Comparing methods with experiment: volume

### C10H16CdN2O4S4 (P-1)
| source | value | notes |
|---|---|---|
| r2SCAN+rVV10 | 10.6 Å³/atom | calculated |
| lab | 11.50 Å³/atom | 294 K, diffraction |

### C3H8Cl5N2NaO2Os (P-1)
| source | value | notes |
|---|---|---|
| r2SCAN+rVV10 | 13.16 Å³/atom | calculated |
| lab | 13.57 Å³/atom | 100 K, diffraction |

### Na2C2O4N8·3H2O (C2)
| source | value | notes |
|---|---|---|
| DFT-r2SCAN | 10.35 Å³/atom | calculated |
| lab | 10.41 Å³/atom | 153 K, diffraction |

### Ba5Ta2O9Cl2 (P63/mmc)
| source | value | notes |
|---|---|---|
| DFT-r2SCAN | 21.37 Å³/atom | calculated |
| lab | 21.32 Å³/atom | 150 K, diffraction |